formula; space group; method; volume [Å³/atom]; experiment
orthorhombic ordered In₀.₈Ga₀.₂Sb; Imm2; PBEsol; 33; -
LaNi2Ge2; I4/mmm; MACE-MPA-0 (machine-learned potential); 18; -
monoclinic ordered Sc₀.₅Al₀.₅N; C2/m; MACE-MPA-0+D3(BJ) (machine-learned potential); 10; -
CuPt-ordered InP₀.₅As₀.₅; -; PBEsol; 27; -
In3Al2P4Sb; Cm; PET-OMat-S+D3(BJ) (machine-learned potential); 25; -
L12 ZrIr₃; -; LDA; 15; volume = 15.33 Å³/atom (diffraction)
rhombohedral GeSb₂Se₂Te₂; R3m; rev-vdW-DF2; 29; -
tetragonal TiWRh₂; P4/mmm; PET-OMAD-S (machine-learned potential); 14; -
monoclinic ordered Ge₀.₂Si₀.₈C; Cm; GFN1-xTB (tight binding); 11; -
lithium fluoride (LiF); -; LDA; 7; volume = 8.17 Å³/atom (diffraction)
monoclinic Fe₃CoPdNi; Cm; PBEsol; 12; -
NbWS4; Pm; GFN1-xTB (tight binding); 16; -
monoclinic ordered Al₀.₇₅In₀.₂₅P₀.₅Sb₀.₅; Cm; PBE; 27; -
orthorhombic Zn₃SSe₂; Cmc2₁; PET-OMAD-S+D3(BJ) (machine-learned potential); 21; -
rhombohedral ordered YInAl₀.₅Ga₁.₅O₆; R3; SevenNet-l3i5+D3(BJ) (machine-learned potential); 12; -
trigonal CdHg₂Se₃; P3m1; PBEsol; 29; -